First-principles data

compound & space group & case & method & remark & result & expt. \\
\hline
AlInN2 & Pna2_1, orthorhombic & (100) face, 14.3 Å thin film & DFT-PBEsol & - & ionization potential 5.36 eV & - \\
WMoTe4 & Pm & - & DFT-PBEsol & - & density of states within about 0.4 eV of the Fermi level 0.322 states/eV per atom & - \\
AlScO3 & R32, rhombohedral & - & SevenNet-l3i5 (machine-learned potential) & - & volume 10.3 Å³/atom & AlScO3 (Pnma): volume = 9.30 Å³/atom (293 K, diffraction) \\
ZrBr3 & P6_3/mcm, hexagonal & - & DFT (LDA) & doubtful & density of states within about 0.4 eV of the Fermi level 0.306 states/eV per atom & - \\
Mg5ZnO6 & - & (100) film, about 13 Å thick & LAK & - & electron affinity 1.62 eV & - \\
MoSeTe & P-3m1, trigonal & atomically thin sheet, 2 layers thick & HSE06@PBE & - & computed band gap 1.49 eV & - \\
GaIn3SbP3 & Amm2, orthorhombic & - & WC & doubtful: it includes the strain energy of another functional's geometry & energy of mixing from In3GaSb4 and In3GaP4 in the Amm2 structure 15.26 meV/atom & - \\
TiZrSi2 & P2_1/m, monoclinic & Al(Si) defect (next to 2 Si, 3 Ti and 4 Zr), 6.25% Al-doped & DFT-PBEsol & - & density of states within about 0.4 eV of the Fermi level 0.383 states/eV per atom & - \\
Ta2O5 & - & (010)-oriented film, roughly 13 angstroms thick & DFT-PBEsol & - & electron affinity 4.70 eV & - \\
HgZn3S2Se2 & Cm & - & DFT (LDA) & doubtful: it includes the strain energy of another functional's geometry & formation energy -0.60 eV/atom & - \\
SC16 GaAs & Pa-3, cubic & (110) face, 12.2 Å thin film & WC & - & electron affinity 4.26 eV & GaAs (F-43m): electron affinity = 4.07 eV (single crystal, (110) face, photoelectric threshold minus gap) \\
ZrHfLaNaO6 & Cm, monoclinic & - & DFT-PBEsol & - & highest zone-centre vibration of the computed cell 790.0 cm⁻¹ & - \\
ZrTe2 & P-3m1, trigonal & H(i)⁰ defect, cell size N_atoms = 27 & DFT (LDA) & - & density of states within about 0.4 eV of the Fermi level 0.359 states/eV per atom & - \\
WN2 & Fd-3m, cubic & O(N) defect, 1/16 substitution & DFT-PBE & doubtful & net spin moment of the cell 0.500 μB; largest spin moment on one atom 0.059 μB & - \\
rutile VO2 & - & (100) face, 9.1 Å thin film & DFT-r2SCAN & - & work function 5.99 eV & VO2 (P21/c): work function = 4.81 eV \\
MoWGe2Si2 & C2/m, monoclinic & (100) face, 12.1 Å thin film & DFT-PBE & - & computed band gap 0.00 eV & - \\